Simulation summary

- ilmenite MgSnO3: DFT (r2SCAN) ρ_calc 5.62 g/cm³, energy relative to competing phases 2 meV/atom, crystal binding energy relative to isolated atoms 5.01 eV per atom
- Tl2AgSbSe4 [R3m, rhombohedral]: r2SCAN+rVV10 volume per atom 25.3 Å³/atom
- Mg2Cd3S5 [R3m, rhombohedral]: DFT (r2SCAN) net spin moment 0.00 μB per atom
- Ba4Cu3ScO8 [I4/mmm, tetragonal]: r2SCANh heat of formation -2.33 eV per atom
- Cs3MnF6 [I4/mmm, tetragonal]: hybrid DFT (HSE06) lowering of the HSE06 energy gap when all spins are set parallel 0.01 eV, FM-state bandgap (HSE06) 3.47 eV
- Rb2GeCl6 [Fm-3m, cubic]: r2SCAN+rVV10 ρ_calc 3.20 g/cm³, energy relative to competing phases -52 meV/atom, crystal binding energy relative to isolated atoms 3.22 eV per atom
- BaCu6As2 [P4/mmm]: DFT (r2SCAN) volume per atom 16.9 Å³/atom
- β-Li3Sb: r2SCAN+rVV10 net spin moment 0.00 μB per atom
- LiCuO [I4/mmm]: r2SCAN, on the structure from HSE06 r2SCAN electronic dielectric constant ε∞ 5.36
- Ru2O5 [C2/c, monoclinic]: PBE0 volume per atom 10.5 Å³/atom
- Ca2N [R-3m, rhombohedral]: r2SCAN+rVV10 volume per atom 23.7 Å³/atom; vs observed: volume = 24.02 Å³/atom (298 K, diffraction)
- HSi2O3Cl [R3m]: optB86b-vdW net spin moment 0.00 μB per atom
- CaRu4B4 [P4_2/n, tetragonal]: DFT (r2SCAN) heat of formation -0.41 eV per atom
- MnCoAl2 [I4/mmm, tetragonal]: DFT-PBE largest local moment 2.38 μ_B, net magnetization 0.00 T, absolute spin polarisation at the Fermi level 0.0 %, ferromagnetic stabilization energy relative to the lowest competing magnetic order -65 meV per magnetic atom
- KHg5Br11 [C2/m]: r2SCAN+D3 volume per atom 31.8 Å³/atom
- EuRe4B4 [P4_22_12, tetragonal]: DFT-PBE incompressibility 246 GPa
- ZrNi4Sb [F-43m, cubic]: DFT (r2SCAN) volume per atom 13.6 Å³/atom
- Cu3FeSnS5 [Cm, monoclinic]: DFT (r2SCAN) net spin moment 0.00 μB per atom
- CsTlCu2Se2 [P4mm, tetragonal]: DFT (r2SCAN) volume per atom 25.6 Å³/atom
- CsInTe2 [I-42d]: DFT (r2SCAN) heat of formation -0.89 eV per atom
- NiSnF6 [R-3]: DFT (r2SCAN) volume per atom 12.9 Å³/atom; vs observed: volume = 13.18 Å³/atom (diffraction)
- CsMoI4 [R3m, rhombohedral]: r2SCAN+rVV10 largest local moment 2.18 μ_B, net magnetization 0.00 T
- CsLu2Cu3Se5 [Cmcm, orthorhombic]: DFT (r2SCAN) heat of formation -1.26 eV per atom
- hexagonal Mg3BN3: DFT (r2SCAN) heat of formation -1.04 eV per atom